Calculated properties

We ran r²SCAN+U on LiFeO(AsO₄) (space group P1̄) and found that its mean atomic volume is 11 Å³ per atom.
We ran r²SCAN on LiCuFeF₆ (space group P4₂nm) and found that its spin polarisation of the current along its most favourable direction is 0.0 %, its largest altermagnetic band splitting is 0.00 eV, its average altermagnetic (AM) splitting of opposite-spin bands is 0.000 eV and its E(lowest non-altermagnetic order) − E(lowest altermagnetic order) is -10.5 meV per magnetic atom.
We ran r²SCAN on KHg₂InO₄ (space group P1̄) and found that its theoretical density is 7.42 g cm⁻³ and its cohesive energy of the solid is 3.04 eV atom⁻¹.
When Li₂NiW₂O₈ (space group P1̄) is calculated with r²SCAN, the oxidative stability limit versus lithium is 3.85 V, the cathodic limit vs. Li is 2.46 V, the Qox (first step, Li extraction) is 71 mAh/g and the gravimetric lithium storage capacity in the initial reduction step is 94 mAh/g.
We ran HSE on SrSiN₂ (space group I4̄2d) and found that its calculated bandgap energy is 4.6 eV. When SrSiN2 (P21/c) is measured, the band gap is 4.2 eV (powder, diffuse reflectance).
We ran r²SCAN on ScCoIn₂ (space group Cmcm) and found that its formation enthalpy is -0.3 eV atom⁻¹.
When MoOF2 (space group P2/m) is calculated with r²SCAN+U, the theoretical density is 3.96 g cm⁻³.
We ran r²SCAN on Heusler TmPd₂Pb and found that its formation enthalpy is -0.8 eV atom⁻¹.
We ran r²SCAN on Au₃In₂Sn₄ (space group I4̄m2) and found that its bulk modulus B0 is 73 GPa.
When K₅BeO₃I (space group Ima2) is calculated with r²SCAN, the magnetization M is 0.0 μ_B/atom.
We ran r²SCAN on KTi₂H₇ (space group Amm2) and found that its mean atomic volume is 12 Å³ per atom.
We ran r²SCAN+U with independent particles and HSE06's gap, at long wavelengths on KMnVO4 (space group P321) (gap: HSE06, wavelength: 589, thickness: 500) and found that its n(0) (IPA) is 1.87 and its long-wavelength birefringence in the independent-particle approximation is 0.022.
When TlAtF₆ (space group P3m1) is calculated with G0W0 from r²SCAN (with r²SCAN's spin-orbit coupling added), the calculated Eg^dir (G0W0+SOC) is 6.14 eV and the calculated ΔEg (direct minus fundamental, SOC-corrected G0W0) is 0.06 eV.
When RbCr5S8 (space group C2/m) is calculated with r²SCAN, the mean atomic volume is 19 Å³ per atom. Experimentally, it has a volume of 18.40 Å³/atom (diffraction).
We ran r²SCAN+U on TiO (space group P6̄2m) and found that its bulk modulus B0 is 191 GPa.
We ran r²SCAN on Y₂TlN (space group P6₃/mmc) and found that its theoretical density is 7.74 g cm⁻³, its energy relative to competing phases is 63 meV atom⁻¹, its cohesive energy of the solid is 4.94 eV atom⁻¹ and its N(EF) is 0.52 per eV per atom.
We ran r²SCAN on Sc₂Nb₃Si₄ (space group Pnma) and found that its mean atomic volume is 17 Å³ per atom.
We ran r²SCAN on TlPO₄ (space group Cmcm) and found that its decomposition energy per O₂ released is 0.57 eV per molecule and its mass of O₂ liberated in step 1 per unit mass of starting material is 2.7 %.
We ran r²SCAN on Sc₃NiPd₂Ga₃ (space group P6̄2m) and found that its mean atomic volume is 17 Å³ per atom.
When CsNbCl₃ (space group P6₃/mmc) is calculated with r²SCAN, the mean atomic volume is 28 Å³ per atom.
When ZrTcP (space group Pnma) is calculated with r²SCAN, the mean atomic volume is 16 Å³ per atom.
We ran r²SCAN+rVV10 on CsFeO2 (space group I-42d) and found that its formation enthalpy is -1.8 eV atom⁻¹.
We ran r²SCAN+rVV10 on Bi₂O₃ (space group P4₂/mnm) and found that its magnetization M is 0.0 μ_B/atom.
We ran r²SCAN+rVV10 on AgFeCrF₇ (space group Cc) and found that its energy of the lowest non-ferromagnetic order relative to the ferromagnetic state is -68 meV per magnetic atom.